First-principles data

[BLYP] rock-salt strontium selenide in Fm3̄m, no. 225: volume = 32.6 Å³ per atom [experiment: volume 30.23 Å³/atom (diffraction)]
[optB86b-vdW] Pb₄(BO₃)₂(SO₄) in P2₁/c, no. 14: volume = 14.7 Å³ per atom [experiment: volume 14.55 Å³/atom (294 K, diffraction)]
[HSE06+D3] strontium magnesium fluoride in P2₁, no. 4: volume = 13.0 Å³ per atom [experiment: volume 13.31 Å³/atom (298 K, diffraction)]
[B3LYP] CASN in Cc, no. 9: volume = 11.8 Å³ per atom